DFT results

compound & space group & case & method & result & observed \\
\hline
Pt8NiPd & P4/m & - & WC & electronic density of states near the Fermi level (within about 0.2 eV) 1.703 states/eV per atom; spin polarisation in the vicinity of the Fermi level -16.10 %; maximum local spin moment 0.709 Bohr magnetons & - \\
CoPt$_{8}$ & No. 139 & +0.75% biaxial strain in the (001) plane & TM & electronic density of states near the Fermi level (within about 0.2 eV) 1.141 states/eV per atom; spin polarisation in the vicinity of the Fermi level -15.58 %; maximum local spin moment 2.179 Bohr magnetons & - \\
MgSc2In & P4/mmm & - & SG4 & electronic density of states near the Fermi level (within about 0.2 eV) 0.893 states/eV per atom; mean Fermi velocity ⟨v$_{F}$⟩ 2.656 10⁵ m/s; VRH shear modulus G 38.15 GPa; Hill-averaged Young's modulus 95.30 GPa; c$_{11}$ 113.3 GPa; c$_{12}$ 18.73 GPa & - \\
Ca$_{2}$RhNiGe$_{2}$ & No. 115 & - & DFT (PBEsol) & electronic density of states near the Fermi level (within about 0.2 eV) 0.883 states/eV per atom; VRH shear modulus G 21.57 GPa; Hill-averaged Young's modulus 58.04 GPa; c$_{11}$ 103.6 GPa; c$_{12}$ 21.20 GPa; c$_{13}$ 60.68 GPa & - \\
YTiSb & P4/nmm & - & DFT (r2SCAN) & electronic density of states near the Fermi level (within about 0.2 eV) 0.911 states/eV per atom; intraband plasma frequency ω$_{p}$ (isotropic average) 2.962 eV; in-plane Drude plasma frequency 3.423 eV; unscreened plasma frequency along c 1.700 eV; bulk resistivity × MFP, directional mean 17.02 10⁻¹⁶ Ω m²; ρλ perpendicular to the c-axis 12.78 10⁻¹⁶ Ω m² & - \\
Ti$_{3}$NiRh$_{2}$ & No. 123 & - & hybrid DFT (HSE06) & electronic density of states near the Fermi level (within about 0.2 eV) 0.695 states/eV per atom & - \\
Ga$_{2}$AlAsSb$_{2}$ & No. 156 & - & DFT (r2SCAN) & electronic density of states near the Fermi level (within about 0.2 eV) 0.020 states/eV per atom & - \\
TiPt$_{2}$Ge$_{3}$ & No. 6 & - & HSE03 & electronic density of states near the Fermi level (within about 0.2 eV) 0.433 states/eV per atom & - \\
Sn$_{2}$Pb$_{3}$Si$_{3}$ & No. 35 & - & DFT (PBEsol) & electronic density of states near the Fermi level (within about 0.2 eV) 0.173 states/eV per atom & - \\
RuO2 & P42/mnm & +3% biaxial strain in the (110) plane, other dimensions held & WC & electronic density of states near the Fermi level (within about 0.2 eV) 0.627 states/eV per atom & - \\
ZrNbAlC & No. 186 & - & r²SCAN+SOC & electronic density of states near the Fermi level (within about 0.2 eV) 0.325 states/eV per atom & - \\
NbRuN$_{2}$ & No. 26 & - & r²SCAN+D3(BJ)+SOC & electronic density of states near the Fermi level (within about 0.2 eV) 0.409 states/eV per atom & - \\
Ti$_{3}$Au$_{2}$NiInAl$_{2}$ & No. 38 & on the lattice of Ti3Ir2NiInAl2 & DFT-LDA & electronic density of states near the Fermi level (within about 0.2 eV) 0.794 states/eV per atom & - \\
BaGeP & No. 187 & - & r²SCAN-L & electronic density of states near the Fermi level (within about 0.2 eV) 0.452 states/eV per atom; mean Fermi velocity ⟨v$_{F}$⟩ 6.130 10⁵ m/s & - \\
Cu & - & +1% uniaxial strain along [001] & r²SCAN+D3(BJ)-ATM & electronic density of states near the Fermi level (within about 0.2 eV) 0.283 states/eV per atom; mean Fermi velocity ⟨v$_{F}$⟩ 11.44 10⁵ m/s; intraband plasma frequency ω$_{p}$ (isotropic average) 9.311 eV; in-plane Drude plasma frequency 9.310 eV; unscreened plasma frequency along c 9.313 eV; bulk resistivity × MFP, directional mean 6.526 10⁻¹⁶ Ω m² & unstrained Cu (Fm-3m): plasma energy 8.8 eV (by fitting optical data), plasma energy 9.3 eV (bulk, Drude parameter), plasma energy 8.88 eV (Drude fit to measured dielectric function) \\
TaFePtPd & I-4m2 & - & hybrid DFT (HSE06) & electronic density of states near the Fermi level (within about 0.2 eV) 0.376 states/eV per atom; spin polarisation in the vicinity of the Fermi level -21.32 %; maximum local spin moment 2.931 Bohr magnetons & - \\
BaMnGe & No. 129 & - & DFT (PBEsol) & electronic density of states near the Fermi level (within about 0.2 eV) 0.822 states/eV per atom; spin polarisation in the vicinity of the Fermi level -40.84 %; maximum local spin moment 2.355 Bohr magnetons & ordered moment 3.7 μB (for Mn, by neutron diffraction) \\
Pt5GaP & P4/mmm & -1.5% uniaxial strain along [110] & hybrid DFT (HSE06) & electronic density of states near the Fermi level (within about 0.2 eV) 0.116 states/eV per atom; E$_{strain}$ 3.838 meV atom⁻¹; uniaxial normal stress (compression negative) -5.690 GPa & - \\
MoSi$_{2}$C$_{3}$ & No. 156 & - & DFT (r2SCAN) & electronic density of states near the Fermi level (within about 0.2 eV) 0.218 states/eV per atom & - \\
Ba$_{2}$Zn$_{3}$ & No. 164 & - & HSEsol+SOC & electronic density of states near the Fermi level (within about 0.2 eV) 0.640 states/eV per atom & - \\
Ta2RuN & P-6m2 & - & hybrid DFT (HSE06) & electronic density of states near the Fermi level (within about 0.2 eV) 0.754 states/eV per atom; mean Fermi velocity ⟨v$_{F}$⟩ 3.248 10⁵ m/s & - \\
V3Mo5 & Im-3m & - & optB88-vdW & electronic density of states near the Fermi level (within about 0.2 eV) 0.553 states/eV per atom & - \\
Zr$_{2}$Ni$_{2}$Ga & No. 65 & on the lattice of Ti2Ni2Ga & vdW-DF3-opt2 & electronic density of states near the Fermi level (within about 0.2 eV) 0.679 states/eV per atom & - \\
RhAl2 & Cmcm & - & DFT-LDA & electronic density of states near the Fermi level (within about 0.2 eV) 0.264 states/eV per atom & - \\